Simulation summary

Ba$_2$IrS$_6$Sr [Fm$\bar{3}$m] by SevenNet-l3i5 (machine-learned potential) → lowest zone-center optical phonon frequency (negative if imaginary) -106.8 cm⁻¹
Cu2GeSe3 [Cc] by HSE06 → calculated min. direct gap 0.498 eV [expt.: band gap 0.81 eV (300 K, optical absorption edge)]
α-aluminum hydride, at 5 GPa by LDA → cell volume per atom 7.0 Å³ per atom [expt.: AlH3 (Pnnm) at ambient pressure: volume 9.52 Å³/atom (293 K, diffraction)]
AuPd$_2$W [R$\bar{3}$m] by PET-MAD-S 1.6 (machine-learned potential) → elastic stiffness coefficient c$_{44}$ 38.67 GPa, ν$_H$ 0.366, longitudinal sound velocity v$_l$ (polycrystalline) 3.868 km s⁻¹, v$_t$ (polycrystal) 1.778 km s⁻¹, Debye temperature from elastic constants 237.9 K
ordered GaP$_{0.5}$Sb$_{0.5}$ [P3m1], P3m1 configuration, 12% heteroatomic pairs by PBEsol → heat of formation -0.18 eV per atom
Al$_3$MnSi$_2$Y$_3$ [P$\bar{6}$2m] by MACE-MPA-0 (machine-learned potential) → cell volume per atom 19.2 Å³ per atom
Pt2Ni2GeSi [P4mm] by HSE06 → elastic stiffness coefficient c$_{33}$ 376.0 GPa, elastic stiffness coefficient c$_{44}$ 72.61 GPa, ν$_H$ 0.352, longitudinal sound velocity v$_l$ (polycrystalline) 4.931 km s⁻¹, v$_t$ (polycrystal) 2.357 km s⁻¹, Debye temperature from elastic constants 335.7 K
Ca2MnZnO2SeS [P3m1] by HSE06 → largest local spin magnetic moment μ$_{spin}$ 4.449 Bohr magnetons
BaRb$_2$S$_4$Zn$_2$ [P$\bar{1}$], P$\bar{1}$ configuration, 50% heteroatomic pairs by mTASK → calculated band gap 4.03 eV
C5H11NO5 [Cc], at 6 GPa by HSE06+D3 → calculated min. direct gap 6.697 eV
Ti2WAl2 [P4/mbm] by PBEsol → elastic stiffness coefficient c$_{33}$ 169.7 GPa, elastic stiffness coefficient c$_{44}$ 114.6 GPa, ν$_H$ 0.329
Ca$_3$Co$_2$O$_6$ [R$\bar{3}$c] by r2SCAN → largest local spin magnetic moment μ$_{spin}$ 2.910 Bohr magnetons [expt.: ordered moment 5.25 μB (trigonal, single crystal, for Co, magnetometry)]
kyanite (Al$_2$O$_5$Si), [010] axis strained uniaxially by +3% by r2SCAN → cell volume per atom 9.3 Å³ per atom [expt.: unstrained Al2O5Si (P-1): volume 9.19 Å³/atom (diffraction)]
tetragonal URuGa₅ [P4/mmm] by PBEsol (remark: not the ground state) → electronic density of states near the Fermi level (within about 0.2 eV) 0.840 states/eV per atom, spin polarization near E$_F$ 5.39 %
Mn2CoSn [F-43m] by PET-OMat-S (machine-learned potential) → cell volume per atom 13.8 Å³ per atom
ordered Y$_2$Si$_{0.5}$Ge$_{0.5}$Te [Imma], Imma configuration, 62% heteroatomic pairs by optB88-vdW (remark: doubtful: it includes the strain energy of another functional's geometry) → energy per atom referenced to the P2/m atomic arrangement 47.27 meV/atom